Calculated properties

Within PBEsol, RuVO4 (space group Cmmm) (-1% biaxial strain in the (001) plane) is found to have a DOS within ~0.2 eV of EF of 0.601 states/eV per atom, a strain energy per atom of 3.080 meV per atom and an average in-plane stress (tensile positive) of -4.430 GPa.
VTi3Si4 (space group Pmmm, No. 47) was studied in PET-OMat-S (machine-learned potential) (remark: without LO-TO splitting), where its highest-frequency Γ mode without LO–TO splitting equals 398 cm⁻¹.
Within PBEsol, SiO2 (space group Cc, No. 9) is found to have a shortest Si nearest-neighbor distance of 1.612 Å.
Within PBEsol, ordered HgS0.25Se0.75 (space group P3m1, No. 156) is found to have a heat of formation of -0.22 eV atom⁻¹.
MgCu3S2Se2 (space group P3m1, No. 156) was studied in PET-MAD-S 1.6 (machine-learned potential), where its lowest optical phonon frequency at Γ (imaginary shown as negative) equals 43.31 cm⁻¹.
Within LAK, MgCd2SnO4 (space group Amm2, No. 38) (+2% [010] uniaxial strain, lateral dimensions fixed) is found to have an electron effective mass of 0.41 m₀.
Within PBEsol, NaLiTa2O6 (space group R3, No. 146) is found to have a theoretical smallest valence-to-conduction band gap at the same k-point of 3.325 eV.
Within r2SCAN, Pb3ZrTi2O9 (space group Pmm2) is found to have a theoretical bandgap of 2.46 eV.
Within PBEsol, ordered Sn0.5Ge0.5 (space group C2/m, No. 12) (+0.75% equibiaxial strain in (001)) is found to have a lattice parameter a of 6.224 Å, a lattice parameter b of 5.585 Å, a lattice constant c of 5.946 Å, a crystallographic density Dx of 6.975 g/cm3, an average nearest-neighbour interatomic distance of 2.746 Å and a shortest Sn–X distance (X in the first shell) of 2.860 Å.
Within RPBE, RuNi (space group Pm-3m, No. 221) (remark: doubtful: it includes the strain energy of another functional's geometry) is found to have a total energy with respect to the P3m1 structure of 133.0 meV per atom.
Within PBE, Ti3Hf2C2N3 (space group Cm, No. 8) (-3% equibiaxial strain in (010)) is found to have a theoretical bandgap of 0.00 eV.
B2NP (space group P-6m2) was studied in GFN1-xTB (tight binding) (remark: doubtful: it relaxed to a cell whose proportions differ from the given one's by over 8%), where its elastic tensor component C44 equals 4.16 GPa and its ν (Hill average) equals 0.420.
As measured, unstrained BN (w-BN, P63mc) has a = 2.55, c = 4.213 Å (298 K, X-ray structural analysis). As measured, unstrained BN (wurtzite, P63mc) has a density of 3.48 g/cm³ (300 K). w-BN (space group P6_3mc, No. 186) (+1.5% equibiaxial strain in (0001)) was studied in PBEsol, where its lattice parameter a equals 2.580 Å, its lattice constant c equals 4.198 Å, its crystallographic density Dx equals 3.405 g/cm3, its average nearest-neighbour interatomic distance equals 1.573 Å, its shortest N–X distance (X in the first shell) equals 1.573 Å and its longest N bond length in the first coordination shell equals 1.580 Å.
Within PBEsol, In2SnSiO7 (space group Cm) is found to have a heat of formation of -1.95 eV atom⁻¹.
LaLuSc2O6 (space group R32, No. 155) was studied in LDA, where its electron effective mass equals 0.67 m₀.
Experimentally, MgZn2 (P63/mmc) has a volume of 16.23 Å³/atom (diffraction). Within PBEsol, C15 MgZn2 is found to have a cell volume per atom of 15.9 Å3/atom.